Simulation summary

PtTeSe (P3m1)
functional: SevenNet-l3i5 (machine-learned potential)
remark: doubtful: it includes the strain energy of another functional's geometry
alloy formation enthalpy from the P-3m1 parent compounds PtSe2 and PtTe2: 18.49 meV per atom

Cs2CdPbF6 (Fm-3m), neutral Cs vacancy, 40-atom cell, from the pure elements
functional: PBEsol
formation energy E_f: 4.40 eV

InGaAlN3 (P21), (001) surface, 14.7 Å film
functional: PBEsol
electron affinity: 4.54 eV

bcc Fe (Im-3m), (111) surface, 8.9 Å film
functional: PBEsol
workfunction: 4.07 eV
expt.: work function = 4.81 eV ((111) face)

ZnSiN2 (R3m)
functional: PBEsol
cell length a: 3.058 angstrom
unit-cell edge length c: 15.49 angstrom
ρ: 4.822 g/cm³
average nearest-neighbor distance ⟨d_NN⟩: 1.779 angstrom
minimum interatomic distance: 1.654 angstrom

SrCu2As2 (I4/mmm)
functional: r2SCAN
N(E) within ~0.2 eV of E_F: 0.346 states/eV per atom

B20 AuBe
functional: PBEsol
N(E) within ~0.2 eV of E_F: 0.268 states/eV per atom

Ca4Te3Se (Pm-3m), S-on-Se substitution (S_Se), 1/4 substitution
functional: PBEsol
cell length a: 6.195 angstrom
average distance from the dopant site to its 6 nearest neighbors: 3.031 angstrom
change in average atomic volume: -0.534 %

chromium(III) vanadate-III, Hf-on-vanadium substitution (Hf_V), doped with 25% hafnium
functional: PBE
total magnetic moment per cell: 11 μ_B
max. atomic spin moment m_s: 2.096 μ_B

3R-YCuO2, Zn-on-Cu substitution (Zn_Cu), 1/7 substitution
functional: PBE
total magnetic moment per cell: 0.925 μ_B
max. atomic spin moment m_s: 0.159 μ_B

HfZrTa2Se8, 2D sheet
functional: PBE
E_mix (reference: HfTaSe4 and ZrTaSe4 sheets of the same type): 0.018 meV per atom

CoNiSi4 (R-3m), (11-20)-oriented surface, d_slab = 3.7 Å
functional: LDA
remark: doubtful
N(E) within ~0.2 eV of E_F: 0.489 states/eV per atom